Computed values

- MgFe2TeCl4 in C2: r2SCAN+U+rVV10 maximum on-site magnetic moment 3.45 μB, net magnetization 0.00 T, energetic preference for ferromagnetism over the lowest-lying alternative ordering -110 meV per magnetic atom
- USc2Ti2Pt5 in Cmcm: r2SCAN (remark: the magnetic order is undecided) maximum on-site magnetic moment 1.99 μB, net magnetization 0.00 T, absolute value of the spin polarization at EF 0.0 %, energetic preference for ferromagnetism over the lowest-lying alternative ordering -3 meV per magnetic atom
- Ba₂CrMoO₆ in P6₃mc: r2SCAN maximum on-site magnetic moment 2.17 μB, net magnetization 0.17 T, energetic preference for ferromagnetism over the lowest-lying alternative ordering 15 meV per magnetic atom
- Li₂MnBr₄ in Cmmm: r2SCAN+U maximum on-site magnetic moment 4.57 μB, net magnetization 0.00 T, energetic preference for ferromagnetism over the lowest-lying alternative ordering -1 meV per magnetic atom
- K₂MnVCl₆ in Fm-3m: r2SCAN+U maximum on-site magnetic moment 4.47 μB, net magnetization 0.37 T, energetic preference for ferromagnetism over the lowest-lying alternative ordering 1.8 meV per magnetic atom
- EuRu₂As₂ in I4/mmm: r2SCAN maximum on-site magnetic moment 6.82 μB, net magnetization 0.86 T, absolute value of the spin polarization at EF 32 %, energetic preference for ferromagnetism over the lowest-lying alternative ordering 10 meV per magnetic atom [measured: saturation moment per atom = 1.352 μB (polycrystal, 2 K, SQUID magnetometry in 10 kOe)]
- CrMoN2 in R3m: r2SCAN maximum on-site magnetic moment 2.52 μB, net magnetization 0.00 T, absolute value of the spin polarization at EF 0.0 %, energetic preference for ferromagnetism over the lowest-lying alternative ordering -188 meV per magnetic atom
- LiVSiO₄ in Imma: r2SCAN+U maximum on-site magnetic moment 1.49 μB, net magnetization 0.00 T, energetic preference for ferromagnetism over the lowest-lying alternative ordering -106 meV per magnetic atom
- Ti₆O₁₁ in Amm2: r2SCAN+U maximum on-site magnetic moment 0.43 μB, net magnetization 0.06 T, absolute value of the spin polarization at EF 56 %, energetic preference for ferromagnetism over the lowest-lying alternative ordering -6 meV per magnetic atom
- V₅Pd in F-43m: PBE maximum on-site magnetic moment 1.31 μB, net magnetization 0.24 T, absolute value of the spin polarization at EF 4 %, energetic preference for ferromagnetism over the lowest-lying alternative ordering 24 meV per magnetic atom
- Fe₂SiO₅ in I4₁/amd: r2SCAN+U maximum on-site magnetic moment 4.02 μB, net magnetization 0.00 T, energetic preference for ferromagnetism over the lowest-lying alternative ordering -79 meV per magnetic atom
- Sr2TaMoO6 in I4/m: r2SCAN+rVV10 maximum on-site magnetic moment 1.47 μB, net magnetization 0.00 T, energetic preference for ferromagnetism over the lowest-lying alternative ordering -120.4 meV per magnetic atom
- Sr₂CmTaO₆ in R3: r2SCAN (remark: the magnetic order is undecided) maximum on-site magnetic moment 6.29 μB, net magnetization 0.00 T, energetic preference for ferromagnetism over the lowest-lying alternative ordering 0.0 meV per magnetic atom
- Cs2Cu4ClF11 in P2/c: r2SCAN maximum on-site magnetic moment 0.96 μB, net magnetization 0.00 T, energetic preference for ferromagnetism over the lowest-lying alternative ordering -54 meV per magnetic atom
- CsAgF₅ in P2₁: r2SCAN+rVV10 maximum on-site magnetic moment 0.35 μB, net magnetization 0.00 T
- Co(ClO₂)(ClO₄)Cl in P2₁/m: r2SCAN+U maximum on-site magnetic moment 2.62 μB, net magnetization 0.00 T, energetic preference for ferromagnetism over the lowest-lying alternative ordering -4 meV per magnetic atom
- Cs₂NiAs₂ in Immm: r2SCAN (remark: the magnetic order is undecided) maximum on-site magnetic moment 0.47 μB, net magnetization 0.00 T, absolute value of the spin polarization at EF 0.0 %, energetic preference for ferromagnetism over the lowest-lying alternative ordering -3 meV per magnetic atom
- W3MoO8 in P3m1: r2SCAN maximum on-site magnetic moment 1.12 μB, net magnetization 0.17 T, absolute value of the spin polarization at EF 99 %, energetic preference for ferromagnetism over the lowest-lying alternative ordering 4 meV per magnetic atom
- barium vanadium sulfide (BaVS₃) in Cmmm: PBE maximum on-site magnetic moment 0.85 μB, net magnetization 0.00 T, absolute value of the spin polarization at EF 0.0 %, energetic preference for ferromagnetism over the lowest-lying alternative ordering -13 meV per magnetic atom
- vanadium oxyhydroxide (VO(OH)) in Pca2₁: r2SCAN+rVV10 maximum on-site magnetic moment 1.51 μB, net magnetization 0.71 T, energetic preference for ferromagnetism over the lowest-lying alternative ordering 12 meV per magnetic atom
- MnSbF8 in Pbam: r2SCAN+U+rVV10 maximum on-site magnetic moment 3.17 μB, net magnetization 0.00 T, energetic preference for ferromagnetism over the lowest-lying alternative ordering -2 meV per magnetic atom
- MnPd₂O₆ in P-31m: r2SCAN+U (remark: the magnetic order is undecided) maximum on-site magnetic moment 2.72 μB, net magnetization 0.33 T, energetic preference for ferromagnetism over the lowest-lying alternative ordering 0.3 meV per magnetic atom
- NbSn₁₂ in Cmmm: r2SCAN (remark: the magnetic order is undecided) maximum on-site magnetic moment 0.27 μB, net magnetization 0.00 T, absolute value of the spin polarization at EF 0.0 %, energetic preference for ferromagnetism over the lowest-lying alternative ordering -3 meV per magnetic atom
- MgMn(CO3)2 in R-3: r2SCAN+U maximum on-site magnetic moment 4.32 μB, net magnetization 0.00 T, energetic preference for ferromagnetism over the lowest-lying alternative ordering -1 meV per magnetic atom
- SrMnN in P4/nmm: r2SCAN maximum on-site magnetic moment 3.27 μB, net magnetization 0.00 T, absolute value of the spin polarization at EF 0.0 %, energetic preference for ferromagnetism over the lowest-lying alternative ordering -595 meV per magnetic atom
- UCo₃ in Pm-3m: r2SCAN maximum on-site magnetic moment 1.32 μB, net magnetization 0.16 T, absolute value of the spin polarization at EF 78 %
- Ca₆Co₉Ni₄Pb in I4/mcm: r2SCAN (remark: the magnetic order is undecided) maximum on-site magnetic moment 1.95 μB, net magnetization 0.54 T, absolute value of the spin polarization at EF 52 %, energetic preference for ferromagnetism over the lowest-lying alternative ordering 2 meV per magnetic atom
- BaSrTc₂O₆ in P6₃/mmc: HSE06 maximum on-site magnetic moment 1.50 μB, net magnetization 0.00 T
- D03 Fe₃Co: r2SCAN maximum on-site magnetic moment 2.87 μB, net magnetization 2.48 T, absolute value of the spin polarization at EF 21 %, energetic preference for ferromagnetism over the lowest-lying alternative ordering 290 meV per magnetic atom [measured: Fe3Co (phase not stated): saturation magnetisation = 2.504 T (298 K)]
- RbCo₂F₆ in F-43m: r2SCAN+U maximum on-site magnetic moment 3.13 μB, net magnetization 0.09 T, energetic preference for ferromagnetism over the lowest-lying alternative ordering -105.8 meV per magnetic atom
- Tl3Fe5O10 in R3: r2SCAN+U maximum on-site magnetic moment 3.97 μB, net magnetization 0.25 T, energetic preference for ferromagnetism over the lowest-lying alternative ordering -213 meV per magnetic atom
- CsNaMn₂As₂ in P4/nmm: r2SCAN+rVV10 maximum on-site magnetic moment 4.00 μB, net magnetization 0.00 T, energetic preference for ferromagnetism over the lowest-lying alternative ordering -410 meV per magnetic atom